Simulation summary

Ca2ScS3 (calcium scandium sulfide) (P-3m1, no. 164)
functional: DFT-r2SCAN
volume: 20.9 Å³/atom

Ge(NH3)F2 (Cm, no. 8)
functional: HSE06+D3
volume: 11.7 Å³/atom

SrCuSi (strontium copper silicide) (P-6m2, no. 187)
functional: DFT-r2SCAN
volume: 22.6 Å³/atom

KSeCN (P21/c, no. 14)
functional: r²SCAN+rVV10
volume: 23.2 Å³/atom

SrAuTeF (Cmme)
functional: r²SCAN+rVV10
volume: 23.2 Å³/atom

Te (Pm-3m)
functional: r²SCAN+rVV10
volume: 31.9 Å³/atom
experiment: Te (P3221): volume = 33.77 Å³/atom (diffraction)

KV3Sb5 (potassium vanadium antimonide) (P6/mmm, no. 191)
functional: r²SCAN+rVV10
volume: 25.8 Å³/atom

RbSb3O4I2 (P1, no. 1)
functional: DFT-r2SCAN
volume: 27.4 Å³/atom

Na24BeTe7F12 (P-43m, no. 215)
functional: DFT-r2SCAN
volume: 18.8 Å³/atom

intermetallic BaPt2In2 (I4/mmm, no. 139)
functional: DFT-r2SCAN
volume: 24.3 Å³/atom

tetragonal zircon BiVO4
functional: r²SCAN+rVV10
volume: 14.2 Å³/atom
experiment: volume = 14.63 Å³/atom (diffraction)

Cs4NaGaO4 (cesium sodium gallium oxide) (I222, no. 23)
functional: DFT-r2SCAN
volume: 22.8 Å³/atom

Ca3Mg2Au2P4 (P-3m1)
functional: r²SCAN+rVV10
volume: 20.9 Å³/atom

Hg2BO3 (P-1, no. 2)
functional: r²SCAN+D4
volume: 16.1 Å³/atom

CuCrF6 (copper chromium fluoride) (R-3, no. 148)
functional: r²SCANh
volume: 11.0 Å³/atom

GaAsP2O8 (P1)
functional: DFT-r2SCAN
volume: 13.8 Å³/atom

RbPb(CO3)F (P-6m2, no. 187)
functional: DFT-r2SCAN
volume: 17.2 Å³/atom

SiICl (P21/m, no. 11)
functional: r²SCAN+D4
volume: 33.2 Å³/atom

NiAlSi (nickel aluminum silicide) (P4/nmm, no. 129)
functional: DFT-r2SCAN
volume: 13.8 Å³/atom

In2Sb (indium antimonide) (I4/mmm, no. 139)
functional: DFT (LDA)
volume: 26.4 Å³/atom

Hg4TaCl6 (mercury tantalum chloride) (Cmcm, no. 63)
functional: r²SCAN+rVV10
volume: 26.3 Å³/atom

KNbTe2 (P63/mmc)
functional: DFT-r2SCAN
volume: 28.4 Å³/atom

Zr4CoP (zirconium cobalt phosphide) (P4/mcc, no. 124)
functional: DFT-r2SCAN
volume: 18.6 Å³/atom

KIr2P2 (potassium iridium phosphide) (I4/mmm, no. 139)
functional: DFT-r2SCAN
volume: 20.3 Å³/atom

Hg2Ti2O(PO4)2 (I4/m)
functional: r²SCAN+rVV10
volume: 15.8 Å³/atom

LiCuF4 (I4/mcm)
functional: r²SCAN+rVV10
volume: 10.2 Å³/atom

intermetallic Li2MgZn (F-43m, no. 216)
functional: DFT-r2SCAN
volume: 17.2 Å³/atom

ThSnSe (thorium tin selenide) (P4/nmm, no. 129)
functional: DFT-PBEsol
volume: 25.6 Å³/atom

KNa2Li(SO4)2 (P3, no. 143)
functional: DFT-r2SCAN
volume: 12.5 Å³/atom

NaLaSnI3Br3 (P3)
functional: DFT-PBE
volume: 40.3 Å³/atom

ThSbTe (P4/nmm, no. 129)
functional: DFT-r2SCAN
volume: 30.3 Å³/atom

hexagonal epsilon-NbN
functional: DFT-r2SCAN
volume: 10.8 Å³/atom
experiment: NbN (Fm-3m): volume = 10.52 Å³/atom (diffraction)